Computed values

Crystal; Symmetry; System; Functional; Remark; Result; lab value
SnGe7C4; P3m1; -; r²SCAN; -; "density ρ 5.857 g cm⁻³; average nearest-neighbor distance 2.089 Å; lattice parameter along the a axis 3.523 Å; c 17.81 Å; average C-site bond length (4 nearest neighbors) 2.111 Å"; -
K₃VSe₄; I4̄3m; -; LDA; -; formation energy per atom -1.02 eV/atom; -
Hf₄InGa; C2/m; same cell size and shape as Ti₄InGa; GGA-PBEsol; without LO-TO splitting; top zone-centre optical mode 256 cm^-1; -
rock-salt MgS; Fm-3m; -; DD-RSH-CAM; -; calculated band gap Eg 4.19 eV; -
tantalum diarsenide (TaAs₂); P4/nmm; -; r2SCAN+SOC; -; calculated band gap Eg 0.00 eV; -
Nb₃VS₁₀; Pm; -; r2SCAN+D3(BJ); -; "density ρ 3.438 g cm⁻³; average nearest-neighbor distance 2.240 Å; lattice parameter along the a axis 7.811 Å; cell length b 4.652 Å; c 8.645 Å; conventional-cell β 91.36 °"; -
FeCo₂Al₄; I4/mmm; -; BEEF-vdW; -; "density of states N(E) averaged over approximately EF ± 0.2 eV 0.392 states/eV per atom; spin polarisation of the electronic states near the Fermi level 13.57 %; largest atomic spin magnetic moment 0.382 μB"; -
barium disulfide (BaS₂); Immm; -; MACE-MPA-0+D3(BJ) (machine-learned potential); -; lowest ω_opt(Γ) (< 0 if imaginary) 100.1 cm^-1; -
In2AlN3; P3m1; -1.5% uniaxial strain along [0001]; AM05; -; "strain energy per atom 2.661 meV/atom; stress along the uniaxial loading direction (positive for tension) -3.978 GPa"; -
ZrIrAgIn; F4̄3m; same cell size and shape as ZrIrCuIn; MACE-MPA-0 (machine-learned potential); without LO-TO splitting; top zone-centre optical mode 197 cm^-1; -
Ti₂HgI₄; C2/m; -; r²SCAN; -; mean atomic volume 35.6 Å³ per atom; -
Hf₂CN; Pmma; same cell size and shape as Nb₂CN; rev-vdW-DF2; -; density of states N(E) averaged over approximately EF ± 0.2 eV 0.275 states/eV per atom; -
MoTaCN; P31m; -; PET-OMat-S (machine-learned potential); -; lowest ω_opt(Γ) (< 0 if imaginary) 128.2 cm^-1; -
CdBi4Sb4Se; R3m; -; GGA-PBEsol; doubtful: it relaxed to a cell whose proportions differ from the given one's by over 8%; formation energy per atom 0.05 eV/atom; -
TiPt₈; I4/mmm; -; r²SCAN; -; density of states N(E) averaged over approximately EF ± 0.2 eV 0.881 states/eV per atom; -
InAlSb₂; Pmm2; -; HSE; -; calculated band gap Eg 1.17 eV; -
α-B; R-3m; -1.5% uniaxial strain along [11-20]; TPSS; -; calculated band gap Eg 1.41 eV; unstrained B (β-B, R-3m): band gap = 1.5 eV
barium zincate (BaZnO₂); Cmcm; (001) biaxial strain, ε∥ = -1.5%, ε⊥ = 0; rigid-ion Morse (force field); -; "strain energy per atom 5.281 meV/atom; mean biaxial stress (tension positive) -3.809 GPa"; -
Cs₂KRbS₂; P4̄m2; -; HSE03+SOC; -; calculated band gap Eg 2.62 eV; -
B3N2P; I-4m2; +1.5% biaxial strain in the (110) plane; r²SCAN; -; calculated band gap Eg 1.36 eV; -
NbMnRu₂; P4/mmm; -; GGA-PBEsol; -; bulk modulus 244 GPa; -
Sn₃Ge₂Si; I4̄m2; -; HSE; -; mean atomic volume 28.2 Å³ per atom; -
α-silver gallium oxide; -; under 2.5 GPa; r²SCAN; -; "lattice parameter along the a axis 2.973 Å; c 18.57 Å; density ρ 7.343 g cm⁻³; average nearest-neighbor distance 2.015 Å; shortest Ga nearest-neighbour distance 1.990 Å; longest Ga bond length in the first coordination shell 1.990 Å"; AgGaO2 (3-layer polytype, R-3m) at ambient pressure: a = 2.991, c = 18.555 Å (powder XRD)
BaPdAs₂; Cmcm; -; r²SCAN; -; "lattice parameter along the a axis 4.711 Å; cell length b 17.33 Å; c 4.629 Å; density ρ 6.917 g cm⁻³; average nearest-neighbor distance 2.780 Å"; a = 4.678, b = 17.33, c = 4.574 Å (X-ray diffraction, on the paper's own axes)